Calculated properties

With PBEsol, we obtain for beta-SrGeP2O8 (-2.4% biaxial strain in the (001) plane) a mean atomic volume of 12 Å³ per atom. Experimentally, unstrained SrGeP2O8 (C2/c) has a volume of 12.17 Å³/atom (293 K, diffraction).
Calculations on La4Co2ZnCd2 (space group Pm) (+1.5% biaxial strain in the (001) plane) with r2SCAN yield a mean atomic volume of 25 Å³ per atom.
Calculations on BaSrLaFeO6 (space group F-43m) with PBEsol+U (remark: not the ground state) yield a max. atomic spin moment ms of 2.758 Bohr magnetons.
With MACE-MPA-0 (machine-learned potential), we obtain for Mn2Hg2SeTe3 (space group P3m1) (remark: without LO-TO splitting) a highest phonon wavenumber at q = 0 (without LO–TO splitting) of 172 cm-1.
With HSE06, we obtain for Co4In3Ni3 (space group P3m1) (remark: doubtful: it relaxed to a cell whose proportions differ from the given one's by over 8%) a N(E) within ~0.2 eV of EF of 0.284 states/eV per atom, a spin polarisation near the Fermi level of -5.10 % and a max. atomic spin moment ms of 2.307 Bohr magnetons.
With PBEsol, we obtain for CsScZnF6 (space group P312) a ΔHf of -3.2 eV/atom.
Calculations on Cd2Pb (space group Fm-3m) with PET-OMat-S (machine-learned potential) yield a wavenumber of the lowest-lying optical phonon at the Brillouin zone centre (negative if imaginary) of 55.93 cm-1.
With AM05, we obtain for Zr6SiAs2 (space group P-62m) (on the lattice of Zr6SiSb2) a N(E) within ~0.2 eV of EF of 0.447 states/eV per atom.
With TPSS, we obtain for Hf3CoNi2Si3 (space group P3m1) a N(E) within ~0.2 eV of EF of 0.595 states/eV per atom.
Calculations on Zr2Si (space group Pnma) with WC yield a computed band gap of 0.0 eV. As measured, Zr2Si (tetragonal, I4/mcm) has a band gap of 0 eV (metallic, no gap).
Calculations on MgCdSTe (space group Amm2) with vdW-DF-cx yield a N(E) within ~0.2 eV of EF of 0.143 states/eV per atom.
Calculations on LaCrC2 (space group Amm2) with HSE06 yield a computed band gap of 0.0 eV.
With HSE06+D3, we obtain for CIF3 (space group Cmc2_1) (-1.5% biaxial strain in the (010) plane) a mean atomic volume of 21 Å³ per atom.
Calculations on Na2YBiTe4 (space group P2/m) with PBEsol yield a mean atomic volume of 31 Å³ per atom.
Calculations on Y5O7 (space group C2/m) (+4.5% uniaxial strain along [010]) with HSE06 yield a N(E) within ~0.4 eV of EF of 0.129 states/eV per atom, a total energy per atom referenced to zero strain of 20.13 meV per atom and a uniaxial stress (tension positive) of 10.34 GPa.
Calculations on ZnCu2O3 (space group Cmmm) with HSE06 (remark: doubtful: it includes the strain energy of another functional's geometry) yield a ΔHf of -0.5 eV/atom.
With vdW-DF-C09, we obtain for ordered Ba0.5Ca0.5Te (space group P4/mmm) a mean atomic volume of 37 Å³ per atom.
With rMS-RPBEl, we obtain for FePdNi (space group Amm2) a total magnetic moment per atom of 1.3 μB/atom.
Calculations on HfMn3Mg8 (space group P3m1) with PBEsol yield a N(E) within ~0.4 eV of EF of 0.771 states/eV per atom, a spin polarisation near the Fermi level of -53.55 % and a max. atomic spin moment ms of 3.844 Bohr magnetons.
With HSE06, we obtain for Cs3AuGe4 (space group Pmmn) a computed band gap of 1.4 eV.
With HSE06, we obtain for Ti3NbRu2 (space group P4/mmm) a ΔHf of -0.7 eV/atom.
Calculations on Y2SeO5 (space group Aem2) with r²SCAN+D3(BJ) yield a ΔHf of -2.8 eV/atom.
With MACE-MPA-0 (machine-learned potential), we obtain for Y3ScO6 (space group R-3) an elastic stiffness c44 of 63.72 GPa, a Poisson's ratio from the Hill-averaged bulk and shear moduli of 0.303, an aggregate compressional wave velocity VP of 6.933 km s⁻¹, a polycrystalline shear wave velocity of 3.684 km s⁻¹ and a θD from elastic constants of 502.6 K.
With HSE06, we obtain for TaAsP (space group P2/c) (-0.8% uniaxial strain along [010]) a computed band gap of 0.0 eV.